Calculated properties

At the r2SCAN+rVV10 level, SrZrSe3 in Pnma shows a volume per atom of 25.8 Å³/atom. At the r²SCAN level, Fe7Ti3O15 in R-3 shows a volume per atom of 10.2 Å³/atom. According to r²SCAN, Hf₃N₄ (trihafnium tetranitride) in Pnma has a volume per atom of 11.5 Å³/atom. As measured, Hf3N4 (I-43d) has a volume of 10.75 Å³/atom (diffraction). At the r²SCAN level, MnCuGa in Imma shows a volume per atom of 13.8 Å³/atom. At the r2SCAN+rVV10 level, BiSc8S4 in I4/m shows a volume per atom of 20.7 Å³/atom. At the HSE level, TiSnO₄ in P2₁2₁2 shows a volume per atom of 10.9 Å³/atom. According to r2SCAN+D4, GeSiSe₃ in P2₁/c has a volume per atom of 27.2 Å³/atom. At the GGA-PBEsol level, ZrTi₄N₆ in C2/m shows a volume per atom of 10.4 Å³/atom. According to r2SCAN+rVV10, CdVO₃Cl in Pnma has a volume per atom of 16.1 Å³/atom. According to r²SCAN, U₂Ir in C2/m has a volume per atom of 19.7 Å³/atom. According to r²SCAN, AuTl₅Bi₂ in C2/c has a volume per atom of 30.3 Å³/atom. According to r²SCAN, TlBa₁₆Al₃₁O₆₄ in P1 has a volume per atom of 15.0 Å³/atom.